Calculated properties

At the HISS level, the Sr$_{5}$CaZn$_{6}$ (100) surface (#65) (8.0 Å thick film) shows a calculated energy gap of 0.00 eV. At the GGA-PBEsol level, the Ga$_{4}$NP$_{3}$ (11$\bar{2}$0) surface (#156) (5.5 Å thick film) shows a valence band maximum below the vacuum level of 5.54 eV. At the MACE-MPA-0 (machine-learned potential) level, Y$_{2}$Ti$_{2}$Ga$_{2}$B (#12) shows an elastic-constant Debye temperature T$_{D}$ of 282.5 K. According to GGA-PBEsol, VTa2NbC4 (R3m) has an elastic modulus C$_{33}$ of 565.4 GPa, an elastic modulus C$_{44}$ of 257.3 GPa, a ν$_{VRH}$ of 0.224, a polycrystalline longitudinal sound velocity of 7.533 km s⁻¹, a shear sound speed (polycrystalline) of 4.490 km s⁻¹ and an elastic-constant Debye temperature T$_{D}$ of 677.2 K. At the HISS level, a freestanding sheet of ordered ScOCl$_{0.5}$Br$_{0.5}$ (#25) (3-layer) (remark: doubtful) shows an EA of 3.32 eV. According to OFR2, MgZrRh (#62) has a calculated energy gap of 0.00 eV. According to AM05, the Rb$_{2}$TlBr$_{3}$ (100) surface (#71) (9.5 Å thick film) has an EA of 1.15 eV. According to HSE, CdFeGe$_{2}$O$_{6}$ (#15) has a maximum local spin moment of 3.692 μ_B. According to HISS+SOC, AcLaS$_{4}$ (#8) has a calculated energy gap of 3.44 eV. At the MS-PBEl level, D024 TiPt$_{3}$ (#194) (remark: doubtful: the average over energy may be far from the value at the Fermi level itself, and can even change the other way) shows a mean density of states in a window of roughly ±0.4 eV centred on E$_{F}$ of 0.490 states/eV per atom. According to r²SCAN, Ru2Pt2CuAgAl12 (I4mm) has a mean density of states in a window of roughly ±0.4 eV centred on E$_{F}$ of 0.324 states/eV per atom. At the r²SCAN level, Ba$_{2}$ZnAsSb (#11) (remark: doubtful) shows an electron band mass of 0.27 m_0. At the mBEEF level, P-site Se (Se$_{P}$) in KMoPO$_{5}$Cl (#129) (1 in every 4 substituted) shows a net magnetic moment of the simulation cell (spin only) of 3 μ_B and a maximum local spin moment of 0.911 μ_B. According to HSEsol, Li substituting for Mg (site 1 of 2) in Ba5SrMg4 (P4/mmm) (1 in 16) has a mean density of states in a window of roughly ±0.4 eV centred on E$_{F}$ of 0.868 states/eV per atom. At the r²SCAN level, a neutral missing Se atom (V$_{Se}$) (next to 6 Pb) in Pb$_{5}$SnS$_{4}$Se$_{2}$ (#6) (simulation box of 24 atoms) shows a mean radial shift ⟨Δr⟩ of the defect's first neighbours (negative if inward) of -0.121 Å. Experiment gives undoped Lu2SiO5 (C2/c) an optical gap of 6.6 eV (8 K). According to HSE, Si-site Sn (Sn$_{Si}$) in X1-lutetium oxyorthosilicate (1 in every 4 substituted) has a calculated max. energy gap near E$_{F}$ of 4.966 eV and a calculated HOMO-LUMO gap of 4.966 eV.